DFT results

r2SCAN predicts that PrMoN<sub>3</sub> [I4<sub>1</sub>, No. 80] has a formation energy from the elements of -1.00 eV/atom.
r²SCAN+rVV10 predicts that IrSn<sub>2</sub> [Fm-3m, No. 225] has a rigidity modulus of 37 GPa and a modulus of elasticity of 101 GPa.
r²SCAN+U+rVV10 gives CuAlF<sub>5</sub> [C2/c, No. 15] a bulk modulus B of 68 GPa.
r2SCAN gives BaNb3O8 [Amm2] a difference in %R between polarizations (λ = 633 nm) of 3 points, an average interband ε<sub>2</sub> from 800 to 2500 nm of 3.7, a ⟨σ<sub>abs</sub>⟩/V over the 700–1350 nm band for a small sphere in H₂O of 19.8 μm² per μm³ and a ⟨σ<sub>abs</sub>⟩/V over the 400–700 nm band for a small sphere in H₂O of 1.4 μm² per μm³.
HSE06 gives MgInAlGeAs<sub>4</sub> [I-4, No. 82] a computed electronic band gap of 1.17 eV.
Meep, on r²SCAN+rVV10 with the gap of HSE06 gives AgBi<sub>8</sub>Cu<sub>7</sub>O<sub>8</sub>Se<sub>2</sub>S<sub>6</sub> [Pmm2, No. 25] (remark: a lower bound) an extinction ratio of the wire-grid polariser at a wavelength of 248 nm of 66.1 dB.
r²SCAN+rVV10, from the Fermi surface gives Ba2BiHgO6 [Fm-3m] a mean intraband plasma frequency of 3.38 eV.
r2SCAN predicts that the (111) surface of LuPb3 [Pm-3m] has a work function φ of 3.82 eV.
r2SCAN gives MgAl<sub>4</sub>Ti<sub>5</sub>N<sub>10</sub> [P3m1, No. 156] a mean atomic volume of 9.9 Å³ per atom.
r2SCAN predicts that GaSbO4 [Cmmm] has an orientationally averaged coefficient of linear thermal expansion α<sub>L</sub> at 300 K from fully quasiharmonic r²SCAN calculations of 5.4 ppm/K, a proportion of the positive part of the thermal expansion coefficient α at 300 K cancelled by phonons with Grüneisen parameter γ < 0, from the r2SCAN functional of 1 % and a ratio of lattice thermal conductivity to coefficient of linear thermal expansion at 300 K (r2SCAN) of 6.25 MW/m.
r2SCAN gives the (100) surface of ZnPdMg₂Ge₂ [No. 115] a surface energy per unit area of 0.99 J/m^2.
r²SCAN+rVV10 gives Li<sub>4</sub>CuZnGe<sub>2</sub> [P-4m2, No. 115] a rigidity modulus of 48 GPa and a modulus of elasticity of 115 GPa.
G₀W₀@r²SCAN predicts that iridium ditelluride [Pnma, No. 62] (start: r²SCAN) has an excited-electron lifetime at 2 eV from one-shot GW of 6.9 fs, an electron λ<sub>inel</sub> (2 eV, G₀W₀) of 2.6 nm, a hot-hole lifetime at 2 eV (G0W0) of 6.7 fs, an inelastic scattering length of holes at 2 eV in the G0W0 approximation of 1.7 nm and an electron λ<sub>inel</sub> (5 eV, G₀W₀) of 1.7 nm.
r²SCAN+rVV10 gives Y<sub>2</sub>HfS<sub>5</sub> [Pnma, No. 62] a mean atomic volume of 20.0 Å³ per atom. Experiment gives it a volume of 19.96 Å³/atom (diffraction).
r2SCAN predicts that hexagonal rhenium diboride [P6<sub>3</sub>/mmc, No. 194] has a mean atomic volume of 9.1 Å³ per atom. As measured, it has a volume of 9.08 Å³/atom (diffraction).
the Bethe-Salpeter equation (on r²SCAN's bands) predicts that K2PtCl6-type rubidium hexachlorotitanate(IV) has a S<sub>1</sub> exciton binding energy (BSE) of 1.763 eV, a first bright exciton energy above S<sub>1</sub> of 433 meV, an energy difference ΔE between the first non-dark singlet state and the lowest singlet state of 433 meV, a total oscillator strength of the first bright excitonic transition of 0.87 per nm³, an oscillator strength f of the lowest-energy bright exciton, maximized over light polarization of 0.9 per nm³ and a singlet–triplet energy gap ΔE<sub>ST</sub> of 170.9 meV.
r2SCAN predicts that the (010) surface of CuAl3SiAs4Te [P1] has a surface energy per unit area of 0.74 J/m^2.
r2SCAN predicts that AgCuWTe4 [I222] has a net magnetic moment μ of 0.00 μB per atom.
HSE06 predicts that MgIn<sub>2</sub>P<sub>4</sub> [I-42d, No. 122] has a p-type Fermi surface complexity factor calculated with the HSE06 hybrid functional of 5.4, a HSE06 hole effective mass along the lightest direction of 0.58 mₑ, a maximum effective mass of holes over all directions with the HSE06 hybrid functional of 2.08 mₑ, a minimum vertical separation between the two highest valence bands near the VBM (HSE06) of 0.01 eV, an assured hole complexity factor calculated with the HSE06 hybrid functional of 5.4 and an assured hole density-of-states effective mass (HSE06) of 3.42 mₑ.
r2SCAN predicts that HfZnAl2 [P4/mmm] has a formation energy from the elements of -0.43 eV/atom.
Boltzmann equation in PET-MAD, on a structure that the potential relaxed and DFT didn't gives NaCdIn<sub>3</sub>P<sub>4</sub> [P3m1, No. 156] (temperature: 300) an off-diagonal share of the lattice thermal conductivity at 300 K in an MLIP-based BTE calculation of 5.47 %, a τ<sub>4ph</sub>⁻¹/τ<sub>tot</sub>⁻¹ for heat-carrying phonons at T = 300 K (machine-learned potential, Boltzmann equation) of 16.0 %, a Λ at κ<sub>cum</sub>/κ<sub>L</sub> = 0.5 (MLP-based phonon BTE, 300 K) of 10.3 nm, a κ<sub>lat</sub> (a axis, 300 K, MLIP-BTE) of 2.54 W/(m K), a lattice thermal conductivity along the b axis at 300 K from the Boltzmann transport equation with a machine-learning potential of 2.54 W/(m K) and a κ<sub>ph</sub> ∥ c (300 K, BTE, ML potential) of 0.43 W/(m K).
HSE06 gives caesium niobate [R-3, No. 148] a formation energy from the elements of -2.53 eV/atom.
r²SCAN+U gives FeWO3N [P-1] a D<sub>calc</sub> of 7.71 g/cm3 and a decomposition energy ΔE<sub>d</sub> (compound minus competing phases) of 123 meV atom⁻¹.
r²SCAN+U gives BiCu<sub>2</sub>O<sub>4</sub> [P2/m, No. 10] a D<sub>calc</sub> of 6.74 g/cm3 and a decomposition energy ΔE<sub>d</sub> (compound minus competing phases) of 223 meV atom⁻¹.
r2SCAN predicts that Ba<sub>2</sub>AsF [R-3m, No. 166] has a net magnetic moment μ of 0.00 μB per atom.
r2SCAN gives Cu<sub>2</sub>WO<sub>4</sub> [I4<sub>1</sub>/amd, No. 141] a mean atomic volume of 15.0 Å³ per atom. As measured, Cu2WO4 (P1) has a volume of 12.58 Å³/atom (diffraction).
r²SCAN+U predicts that Cu<sub>2</sub>MgO<sub>4</sub> [P2/m, No. 10] has a net magnetic moment μ of 0.00 μB per atom.
r²SCAN+U gives BaCu<sub>2</sub>O<sub>4</sub> [Cmmm, No. 65] a rigidity modulus of 28 GPa and a modulus of elasticity of 75 GPa.
r2SCAN predicts that calcium boride [Pm-3m, No. 221] has a D<sub>calc</sub> of 2.46 g/cm3, a decomposition energy ΔE<sub>d</sub> (compound minus competing phases) of -144 meV atom⁻¹, a cohesive energy of the solid of 6.08 eV/atom and a density of states at the Fermi level of 0.02 per eV per atom. Measurements on it find a density of 2.43 g/cm³ (D2_1).
r²SCAN+rVV10 gives Cu<sub>2</sub>Ag<sub>2</sub>Sn [P4/m, No. 83] an ω<sub>p</sub>,a of 7.07 eV, an unscreened plasma frequency along b of 7.07 eV, a plasma frequency for light polarized along c of 6.95 eV and a ħω_p (largest principal component) of 7.07 eV.
the Bethe-Salpeter equation (on r²SCAN's bands) gives KMgHF<sub>2</sub> [P-3m1, No. 164] a S<sub>1</sub> exciton binding energy (BSE) of 1.604 eV, a singlet–triplet energy gap ΔE<sub>ST</sub> of 504.2 meV, an oscillator strength f of the lowest-energy bright exciton, maximized over light polarization of 13.5 per nm³, a total oscillator strength of the first bright excitonic transition of 8.99 per nm³, an energy difference ΔE between the first non-dark singlet state and the lowest singlet state of 0.000 meV and a first bright exciton energy above S<sub>1</sub> of 0.000 meV.
r2SCAN gives Rb<sub>7</sub>BaHfNb<sub>7</sub>O<sub>24</sub> [R3m, No. 160] an e<sub>33</sub>,max of 4.80 C m⁻², a maximum longitudinal piezoelectric strain coefficient of 61.4 pC/N, a piezoelectric voltage coefficient g<sub>33</sub> along the direction of its maximum of 102.2 mV m/N, a largest shear component of the piezoelectric tensor d<sub>ij</sub> of 119.9 pC/N, a piezoelectric d coefficient for hydrostatic loading of 18.4 pC/N and a max. k_t² of 34.6 %.